formula; space group; case; functional; calculated band gap [eV]; experimental value
LaIr2Al3; Cmcm; -; N12; 0.00; -
CsVMo2O8 (10-10) surface; P-3m1; 9.8 Å thin film; DFT-HSE06; 2.47; -
lithium indium sulfide (LiInS2); Pna21; (100) surface, 10.3 Å thin film; DFT-HSE06; 2.81; bulk LiInS2 (orthorhombic wurtzite-type (beta-NaFeO2 type), Pna21): band gap = 3.72 eV (single crystal, 80 K, optical absorption edge)
Ir2Pt; P-3m1; -; HISS; 0.00; -
InAl2P2As; I-4m2; -; DFT-HSE06; 2.18; -
AgBS2; -; (100)-oriented film, thickness t ≈ 13 Å (ordered-cell indices), O substitution at the outermost S sites; HISS; 2.77; -
Pt4In; I4/m; -; DFT-HSE06; 0.00; -
TlAgAlF5; Imm2; -; DD-r2SCANH; 7.21; -
SrCuCo2F8 (010) surface; Cmmm; 7.2 Å thin film; HISS; 3.60; -
Sc2Hf2Zr (0001) surface; R-3m; 13.0 Å thin film; DFT-HSE06; 0.00; -
Y3Co2Sn3; C2/m; -; DFT-PBEsol; 0.00; -
VW3N4; Imm2; (100) surface, 5.7 Å film; PBEsol+DMFT; 0.00; -